orthorhombic SrH2 was studied in r2SCAN meta-GGA, where its pressure coefficient of the band gap dE_g/dP equals -13.7 meV/GPa, its calculated band gap volume deformation potential equals 0.54 eV, its calculated dE_g^dir/d ln V equals -0.44 eV and its bulk modulus B equals 39.2 GPa. As measured, SrH2 (P63/mmc) has a bulk modulus of 42.4 GPa (extrapolated to zero pressure from above about 7 GPa, at room temperature, by x-ray diffraction under compression, on a powder). Within r2SCAN+U, In3WO7 (P1) is found to have a pressure coefficient of the band gap dE_g/dP of 31.0 meV/GPa, a calculated band gap volume deformation potential of -5.27 eV, a calculated dE_g^dir/d ln V of -5.27 eV, a volume scaling exponent of the magnetic moment of 0.10 and a bulk modulus B of 170 GPa. WMoTe2Se2 (P-6m2) was studied in r2SCAN+rVV10, where its pressure coefficient of the band gap dE_g/dP equals 35.8 meV/GPa, its calculated band gap volume deformation potential equals -1.31 eV, its calculated dE_g^dir/d ln V equals -1.31 eV and its bulk modulus B equals 36.6 GPa. Within r2SCAN+rVV10, C20H28S4 (P-1) is found to have a pressure coefficient of the band gap dE_g/dP of -170 meV/GPa, a calculated band gap volume deformation potential of 1.83 eV, a calculated dE_g^dir/d ln V of 1.83 eV and a bulk modulus B of 10.7 GPa. Within r2SCAN meta-GGA, MgInF3 (Pm-3m) is found to have a pressure coefficient of the band gap dE_g/dP of -26.8 meV/GPa, a calculated band gap volume deformation potential of 2.10 eV, a calculated dE_g^dir/d ln V of 1.48 eV and a bulk modulus B of 78.3 GPa. C4H5AgN4S2 (P-1) was studied in r2SCAN+rVV10, where its pressure coefficient of the band gap dE_g/dP equals -97.4 meV/GPa, its calculated band gap volume deformation potential equals 1.27 eV, its calculated dE_g^dir/d ln V equals 1.52 eV and its bulk modulus B equals 13.0 GPa. PaO(AsO4) (C2/c) was studied in r2SCAN meta-GGA, where its pressure coefficient of the band gap dE_g/dP equals 24.8 meV/GPa, its calculated band gap volume deformation potential equals -0.40 eV, its calculated dE_g^dir/d ln V equals -0.40 eV and its bulk modulus B equals 16.2 GPa. C22H24O6S2 (P-1) was studied in r2SCAN+rVV10, where its pressure coefficient of the band gap dE_g/dP equals -83.7 meV/GPa, its calculated band gap volume deformation potential equals 1.15 eV, its calculated dE_g^dir/d ln V equals 1.15 eV and its bulk modulus B equals 13.8 GPa. CuS3O9 (Cc) was studied in r2SCAN meta-GGA, where its pressure coefficient of the band gap dE_g/dP equals 84.3 meV/GPa, its calculated band gap volume deformation potential equals -3.02 eV, its calculated dE_g^dir/d ln V equals -2.63 eV, its volume scaling exponent of the magnetic moment equals -0.07 and its bulk modulus B equals 35.8 GPa. C4H8CuF2N2O2 (P21/c) was studied in r2SCAN+rVV10, where its pressure coefficient of the band gap dE_g/dP equals -144 meV/GPa, its calculated band gap volume deformation potential equals 2.23 eV, its volume scaling exponent of the magnetic moment equals 0.11 and its bulk modulus B equals 15.5 GPa. huntite-type TbFe3(BO3)4 was studied in r2SCAN+U (remark: 4f levels left out; 4f moments left out), where its pressure coefficient of the band gap dE_g/dP equals 15.3 meV/GPa, its calculated band gap volume deformation potential equals -2.67 eV, its calculated dE_g^dir/d ln V equals -2.71 eV, its volume scaling exponent of the magnetic moment equals 0.04 and its bulk modulus B equals 175 GPa. NiTiWO6 (P-31c) was studied in r2SCAN+U, where its pressure coefficient of the band gap dE_g/dP equals -7.0 meV/GPa, its calculated band gap volume deformation potential equals 1.06 eV, its calculated dE_g^dir/d ln V equals 0.93 eV, its volume scaling exponent of the magnetic moment equals 0.06 and its bulk modulus B equals 150 GPa.